Simulation summary

## GaP (gallium monophosphide), Cr substitutional on Ga, site fraction 1/27
M05-2X results
remark: doubtful: the run may have ended in a false, metastable or unconverged electronic or spin state
theoretical maximum gap around the Fermi energy: 3.996 eV
theoretical E_gap (HOMO-LUMO): 3.996 eV
net magnetic moment of the simulation cell (spin only): 1 Bohr magnetons
largest local spin magnetic moment μ_spin: 1.320 Bohr magnetons
experiment: undoped GaP (F-43m): band gap = 2.26 eV (300 K)

## Al1 Se2 Y3(001) slab (Immm), film 19.0 angstroms in thickness
r²SCAN+rVV10 results
work function: 2.8 eV

## Au1 Co2 Si4 (R3̄m), Cd substitutional on Au, site fraction 1/4
DFT-r2SCAN results
mean density of states in a window of roughly ±0.4 eV centred on E_F: 0.352 states/eV per atom

## Y4Bi3 (I-43d), neutral Bi-on-Y antisite, 28-atom cell
LAK results
mean density of states in a window of roughly ±0.4 eV centred on E_F: 0.790 states/eV per atom